According to DFT-PBEsol, Mg2CdSnTe4 in P2/m has a polycrystalline shear modulus in the Voigt-Reuss-Hill approximation of 26.18 GPa, a Young's modulus (Voigt–Reuss–Hill average) of 66.95 GPa, a highest Γ-point phonon frequency of the simulation cell of 212.1 cm^-1, a Poisson's ratio (Hill) of 0.279, an isotropic aggregate V_P of 3.781 km/s and a transverse acoustic velocity v_T in polycrystalline form of 2.095 km/s. According to PET-OMat-S+D3(BJ) (machine-learned potential), MgSiS3 in R-3, no. 148 has a polycrystalline shear modulus in the Voigt-Reuss-Hill approximation of 47.20 GPa, a Young's modulus (Voigt–Reuss–Hill average) of 120.0 GPa, a stiffness matrix element C11 of 164.4 GPa, a stiffness matrix element C12 of 62.63 GPa, a stiffness matrix element C13 of 47.38 GPa and a stiffness matrix element C33 of 146.4 GPa. Experiment gives CdTe (F-43m) a shear modulus of 14.2 GPa, a Young's modulus of 38 GPa (polycrystal, 298 K), a longitudinal speed of sound of 3.08 km/s and a Debye temperature of 161 K (calorimetric, low-temperature heat capacity). Experiment gives CdTe (zincblende, F-43m) a Poisson's ratio of 0.41 and a transverse speed of sound of 1.7 km/s (300 K). At the DFT-PBEsol level, cadmium telluride in Cmc21, no. 36 shows a polycrystalline shear modulus in the Voigt-Reuss-Hill approximation of 13.61 GPa, a Young's modulus (Voigt–Reuss–Hill average) of 36.79 GPa, a Poisson's ratio (Hill) of 0.352, an isotropic aggregate V_P of 3.198 km/s, a transverse acoustic velocity v_T in polycrystalline form of 1.529 km/s and a θ_D^el of 157.7 K. According to SevenNet-0 (machine-learned potential), Ba2TlSbO6 in I4/m, no. 87 (remark: doubtful: the cell is unstable against strain in DFT) has a polycrystalline shear modulus in the Voigt-Reuss-Hill approximation of 41.54 GPa, a Young's modulus (Voigt–Reuss–Hill average) of 110.9 GPa, a stiffness matrix element C11 of 181.4 GPa, a stiffness matrix element C12 of 68.44 GPa, a stiffness matrix element C13 of 85.16 GPa and a stiffness matrix element C33 of 163.8 GPa. At the PET-MAD-S 1.6 (machine-learned potential) level, Ra2YSbO6 in Fm-3m, no. 225 shows a polycrystalline shear modulus in the Voigt-Reuss-Hill approximation of 79.66 GPa, a Young's modulus (Voigt–Reuss–Hill average) of 196.0 GPa, a Poisson's ratio (Hill) of 0.230, an isotropic aggregate V_P of 5.340 km/s, a transverse acoustic velocity v_T in polycrystalline form of 3.160 km/s and a θ_D^el of 415.4 K. According to DFT-PBEsol, ordered In0.2Ga0.8As in R3m, no. 160 has a polycrystalline shear modulus in the Voigt-Reuss-Hill approximation of 37.83 GPa, a Young's modulus (Voigt–Reuss–Hill average) of 95.05 GPa, a stiffness matrix element C11 of 120.6 GPa, a stiffness matrix element C12 of 39.49 GPa, a stiffness matrix element C13 of 32.81 GPa and a stiffness matrix element C33 of 133.6 GPa. At the PET-OMat-S+D3(BJ) (machine-learned potential) level, BeZnSn2As4 in I-4, no. 82 shows a polycrystalline shear modulus in the Voigt-Reuss-Hill approximation of 33.74 GPa, a Young's modulus (Voigt–Reuss–Hill average) of 85.77 GPa, a stiffness matrix element C11 of 90.48 GPa, a stiffness matrix element C12 of 49.36 GPa, a stiffness matrix element C13 of 46.88 GPa and a stiffness matrix element C33 of 94.30 GPa. According to PET-OMat-S (machine-learned potential), ordered Ag2LiIn0.5Ga0.5 in P4/mmm, no. 123 has a polycrystalline shear modulus in the Voigt-Reuss-Hill approximation of 24.55 GPa, a Young's modulus (Voigt–Reuss–Hill average) of 64.93 GPa, a Poisson's ratio (Hill) of 0.323, an isotropic aggregate V_P of 3.523 km/s, a transverse acoustic velocity v_T in polycrystalline form of 1.804 km/s and a θ_D^el of 232.5 K.